DFT results

With PET-MAD-S 1.6 (machine-learned potential), we obtain for HfVSn [I4/mmm] a shear modulus (Hill average) of 43.13 GPa, a Young's modulus (Hill average) of 115.5 GPa, an elastic constant C11 of 124.2 GPa, an elastic constant C12 of 105.3 GPa, an elastic constant C13 of 111.5 GPa and an elastic constant C33 of 208.5 GPa.

With r²SCAN, we obtain for KNaS [Pnma] a computed smallest direct gap of 2.016 eV.

With GGA-PBEsol, we obtain for MnSn2 (manganese distannide) [Pnnm] (remark: not the ground state) a volume of 21.5 Å³/atom. As measured, MnSn2 (I4/mcm) has a volume of 20.13 Å³/atom (diffraction).

With GGA-PBEsol, we obtain for Al5P4Sb [R3m] (-0.5% biaxial strain in the (0001) plane) a lowest optical phonon at the zone centre (negative if imaginary) of 46.54 cm⁻¹, a mean lattice thermal conductivity at 300 K of 22.83 W/(m K), a lattice thermal conductivity across the c axis at 300 K of 30.44 W/(m K) and a mean lattice thermal conductivity at 300 K with a single isotope of each element of 22.95 W/(m K).